Simulation summary

K2Pt3US6 [Fmmm] | r2SCAN meta-GGA | site moments (U) 1.84 μB
Bi2PuO6 [Immm] | r2SCAN meta-GGA | site moments (Bi) -0.04 μB | site moments (Pu) 2.84 μB
YFe4Ge2 [P4_2/mnm] | r2SCAN meta-GGA | site moments (Y) -0.16 μB | site moments (Fe) 2.70 μB | site moments (Ge) -0.07 μB [experiment: YFe4Ge2 (Pnnm): ordered moment 0.63 μB (polycrystal, for Fe, 1.5 K, neutron powder diffraction)]
dicesium neptunyl tetrachloride [C2/m] | r²SCAN+rVV10 | site moments (Np) 0.82 μB | site moments (O) -0.04 μB
Ta5Mn4Rh [P4/mmm] | r2SCAN meta-GGA | site moments (Rh) 0.44 μB
Ba2HgF8 [Immm] | r2SCAN meta-GGA | site moments (Hg) 0.10 μB
Sr2MgPuO6 [P2_1/c] | r²SCAN+U | site moments (Pu) 2.09 μB
La2NiRh4As3 [P-4m2] | r2SCAN meta-GGA | site moments (Ni) 0.67 μB
KTl2CrBr6 [R-3] | r²SCAN+U+rVV10 | site moments (Cr) 2.89 μB
LiPbUCl6 [P-31c] | r²SCAN+U | site moments (U) 2.71 μB
Co2VSi [Fm-3m] | r2SCAN meta-GGA | site moments (Co) 1.20 μB | site moments (V) 0.69 μB
Ce2HfSe5 [Pnma] | r2SCAN meta-GGA | site moments (Ce) 1.00 μB
ScCrCl6 [C2] | r²SCAN+U+rVV10 | site moments (Cr) 2.74 μB
Ca2UHfN4 [P2/m] | r2SCAN meta-GGA | site moments (U) 1.29 μB
Na4AgCu3F12 [Im-3] | r²SCAN+U | site moments (Ag) -0.04 μB | site moments (Cu) 0.61 μB
RaSrEuSbO6 [C2/c] | r2SCAN meta-GGA | site moments (Eu) 5.92 μB
MoFe2Ni9 [P4/mmm] | r2SCAN meta-GGA | site moments (Mo) 0.30 μB | site moments (Fe) 3.24 μB
BaYMg2 [P4/mmm] | r2SCAN meta-GGA | site moments (Y) 0.14 μB
Pd6PtAu [P4/mmm] | r2SCAN meta-GGA | site moments (Pt) 0.50 μB | site moments (Au) 0.05 μB
BiZnF6 [P-31c] | r2SCAN meta-GGA | site moments (Bi) 0.03 μB
Rb2CuMnI6 [Cm] | r²SCAN+U+rVV10 | site moments (Cu) -0.23 μB | site moments (Mn) 4.40 μB
Ba3PtO6 [C2/m] | r2SCAN meta-GGA | site moments (Pt) 0.63 μB
TiMnNi2Ir2Al2 [P-4m2] | r2SCAN meta-GGA | site moments (Ti) -0.06 μB | site moments (Mn) 3.64 μB | site moments (Ni) 0.55 μB | site moments (Ir) 0.13 μB
Sr2Ca3Zn2 [C2/m] | r2SCAN meta-GGA | site moments (Zn) 0.15 μB